Computed values

orthorhombic GeSi in Imm2, no. 44; r²SCAN; polycrystalline transverse sound velocity: 3.584 km/s; Debye temperature Θ_D from the average sound velocity: 419.1 K
layered hexagonal aluminum nitride; GGA-PBEsol; polycrystalline transverse sound velocity: 5.978 km/s; Debye temperature Θ_D from the average sound velocity: 925.3 K; vs experiment: AlN (P63mc): transverse speed of sound = 6360 m/s; AlN (wurtzite, P63mc): Debye temperature = 950 K (0 K, calorimetric)
monoclinic Be3CdTe4 in Cm, no. 8; GGA-PBEsol; polycrystalline transverse sound velocity: 2.282 km/s; Debye temperature Θ_D from the average sound velocity: 259.0 K
TiO2 in P3221; GGA-PBEsol; polycrystalline transverse sound velocity: 2.405 km/s; Debye temperature Θ_D from the average sound velocity: 298.0 K; vs experiment: TiO2 (phase not stated): transverse speed of sound = 5.13 km/s (298 K), Debye temperature = 760 K (limit as T approaches 0 K)
LaPbAlTiO6 in P42/mmc; MACE-MPA-0 (machine-learned potential); polycrystalline transverse sound velocity: 3.736 km/s; Debye temperature Θ_D from the average sound velocity: 542.8 K
trigonal AlInP2 in P3m1, no. 156; r²SCAN; polycrystalline transverse sound velocity: 3.347 km/s; Debye temperature Θ_D from the average sound velocity: 390.4 K
In2PAs in P-4m2; MACE-MPA-0 (machine-learned potential); polycrystalline transverse sound velocity: 2.218 km/s; Debye temperature Θ_D from the average sound velocity: 243.4 K
W2PtNi in Pmmm; GGA-PBE; polycrystalline transverse sound velocity: 2.326 km/s; Debye temperature Θ_D from the average sound velocity: 318.3 K
rhombohedral BGaPSb in R3m, no. 160; GGA-PBE; polycrystalline transverse sound velocity: 3.542 km/s; Debye temperature Θ_D from the average sound velocity: 431.2 K
trigonal AlGa3In2N6 in P3m1, no. 156; GGA-PBEsol; polycrystalline transverse sound velocity: 3.634 km/s; Debye temperature Θ_D from the average sound velocity: 519.8 K
orthorhombic Ga2SeTe3Tl2 in Cmcm, no. 63; PET-OMAD-S (machine-learned potential); polycrystalline transverse sound velocity: 1.442 km/s; Debye temperature Θ_D from the average sound velocity: 156.1 K
monoclinic HfS2Se2Ti in C2, no. 5; GGA-PBEsol; polycrystalline transverse sound velocity: 1.298 km/s; Debye temperature Θ_D from the average sound velocity: 142.3 K
CuPt-ordered AlAs2Ga; vdW-DF-C09; polycrystalline transverse sound velocity: 3.015 km/s; Debye temperature Θ_D from the average sound velocity: 349.4 K
rhombohedral SiSn in R-3m, no. 166; r²SCAN; polycrystalline transverse sound velocity: 2.502 km/s; Debye temperature Θ_D from the average sound velocity: 276.5 K
SnGe in F-43m; GFN1-xTB (tight binding); polycrystalline transverse sound velocity: 2.009 km/s; Debye temperature Θ_D from the average sound velocity: 220.5 K
wurtzite InP in P63mc; PBE+D4; polycrystalline transverse sound velocity: 2.560 km/s; Debye temperature Θ_D from the average sound velocity: 288.1 K; vs experiment: InP (zincblende, F-43m): transverse speed of sound = 3.1 km/s (300 K), Debye temperature = 420 K (273 K, calorimetric)
ReO3-type tungsten trioxide; GGA-PBEsol; polycrystalline transverse sound velocity: 4.333 km/s; Debye temperature Θ_D from the average sound velocity: 600.1 K; vs experiment: WO3 (phase not stated): Debye temperature = 380 K (1 to 55 K, calorimetric, heat capacity)
tetragonal Al4As3P in P-4m2, no. 115; r²SCAN; polycrystalline transverse sound velocity: 3.702 km/s; Debye temperature Θ_D from the average sound velocity: 434.9 K
B2NP in P3m1; GFN1-xTB (tight binding); polycrystalline transverse sound velocity: 7.519 km/s; Debye temperature Θ_D from the average sound velocity: 1187 K
monoclinic AsGa4P3 in Pm, no. 6; GGA-PBEsol; polycrystalline transverse sound velocity: 3.338 km/s; Debye temperature Θ_D from the average sound velocity: 401.6 K
orthorhombic ZrGeO4 (zirconium germanate) in Pmn21, no. 31; GGA-PBE; polycrystalline transverse sound velocity: 4.265 km/s; Debye temperature Θ_D from the average sound velocity: 628.4 K
monoclinic Ge2O8SiSn in P2/m, no. 10; GGA-PBEsol; polycrystalline transverse sound velocity: 4.617 km/s; Debye temperature Θ_D from the average sound velocity: 717.3 K
trigonal Al3As2BP2 in P3m1, no. 156; optB88-vdW; polycrystalline transverse sound velocity: 3.983 km/s; Debye temperature Θ_D from the average sound velocity: 485.5 K
orthorhombic CdMgO4Zn2 in Amm2, no. 38; GGA-PBE; polycrystalline transverse sound velocity: 2.438 km/s; Debye temperature Θ_D from the average sound velocity: 339.5 K
Sn2GeSiO8 in P1; SevenNet-l3i5 (machine-learned potential); polycrystalline transverse sound velocity: 4.190 km/s; Debye temperature Θ_D from the average sound velocity: 630.2 K
monoclinic In3N7Sc4 in C2/m, no. 12; GGA-PBE; polycrystalline transverse sound velocity: 4.301 km/s; Debye temperature Θ_D from the average sound velocity: 617.7 K
wurtzite InAs in P63mc; GFN1-xTB (tight binding); polycrystalline transverse sound velocity: 1.633 km/s; Debye temperature Θ_D from the average sound velocity: 180.3 K; vs experiment: InAs (F-43m): transverse speed of sound = 2.35 km/s; InAs (sphalerite, F-43m): Debye temperature = 262 K (0 K)
Ti2NbN3 in Cmcm; MACE-MPA-0 (machine-learned potential); polycrystalline transverse sound velocity: 4.521 km/s; Debye temperature Θ_D from the average sound velocity: 696.9 K
rock-salt AlAs in Fm-3m; GGA-PBE; polycrystalline transverse sound velocity: 2.705 km/s; Debye temperature Θ_D from the average sound velocity: 340.1 K; vs experiment: AlAs (sphalerite, F-43m): Debye temperature = 417 K
NiSi in Pmmn; optB88-vdW; polycrystalline transverse sound velocity: 2.996 km/s; Debye temperature Θ_D from the average sound velocity: 437.7 K; vs experiment: NiSi (Pnma): Debye temperature = 497 K (single crystal, calorimetric, T^3 term of the low-temperature specific heat)
monoclinic C2NbTa in C2, no. 5; PET-OMAD-S (machine-learned potential); polycrystalline transverse sound velocity: 3.575 km/s; Debye temperature Θ_D from the average sound velocity: 533.9 K
tetragonal NbP4 in P4/mmm, no. 123; GGA-PBE; polycrystalline transverse sound velocity: 4.146 km/s; Debye temperature Θ_D from the average sound velocity: 534.6 K